Compound, Symmetry, System, Functional, Remark, Result, experiment
trigonal SrBiSbO6, P312, pressurized to 5 GPa, PET-OMat-S (machine-learned potential), -, V/N 15.0 Å³/atom, -
orthorhombic CsPbClI2, Pmmm, -, PET-OMat-S (machine-learned potential), without LO-TO splitting, highest optical phonon frequency at Γ 89 cm^-1, -
orthorhombic lead sulfide, Cmcm, -, DFT-LDA, -, V/N 24.3 Å³/atom, "PbS (Fm-3m): volume 25.91 Å³/atom (150 K, diffraction)"
trigonal MoTiS4, P-3m1, -1.5% biaxial strain parallel to (0001), PBE+D3(BJ), -, strain energy 6.843 meV per atom; mean in-plane normal stress in the tension-positive convention -3.852 GPa, -
trigonal Cu3In2AlO6, P-3m1, +1% biaxial strain parallel to (10-10), DFT (PBE), -, theoretical Eg (direct) 0.943 eV, -
trigonal ordered WSe1.75Te0.25, P3m1, +3% biaxial strain parallel to (0001), GFN1-xTB (tight binding), -, V/N 19.8 Å³/atom, -
cubic Sm3Fe6Ge2, Im-3m, -, DFT (PBE), -, lattice parameter along the a axis 9.016 Å, -
tetragonal NaLaSn2O6, I-42m, -, rev-vdW-DF2, -, effective mass of electrons 0.30 m_0, -
SnSeTe, P3m1, -, DFT (PBEsol), -, electronic density of states near the Fermi level (within about 0.2 eV) 0.474 states/eV per atom; average Fermi velocity 6.067 10⁵ m/s, -
orthorhombic IrNi3Si4, Pmc2_1, -, DFT (PBE), -, ρ_calc 7.742 g/cc; mean nearest-neighbour (NN) spacing 2.317 Å; lattice parameter along the a axis 3.385 Å; b lattice parameter 11.61 Å; unit-cell parameter c 5.249 Å; average of the 10 shortest interatomic distances from the Ir site 2.569 Å, -
TiSn2S6, -, 2D form, DFT-LDA, -, ionization potential (IP) 6.51 eV, -
FeSi-type RuGe, -, +1.5% biaxial strain parallel to (001), DFT (PBEsol), -, strain energy 4.719 meV per atom; mean in-plane normal stress in the tension-positive convention 3.532 GPa, -
trigonal SrAlGeH, P3m1, -, DFT (PBEsol), without LO-TO splitting, highest optical phonon frequency at Γ 1209 cm^-1, "highest zone-centre phonon 1250 cm⁻¹ (powder, infrared and inelastic neutron scattering)"
Ta4WHf2C7, Cm, -, r2SCAN meta-GGA, -, average of the 6 shortest interatomic distances from the Hf site 2.278 Å, -
trigonal ordered CdS0.5Se0.5, P3m1, +1.5% biaxial strain parallel to (11-20), MACE-MPA-0 (machine-learned potential), -, strain energy 2.599 meV per atom; mean in-plane normal stress in the tension-positive convention 0.995 GPa, -
tetragonal Fe3Co2Mn, P4/mmm, "under biaxial strain of -3% in the (001) plane, other dimensions fixed", DFT (PBE), -, total magnetic moment per atom 1.95 μ_B/atom, -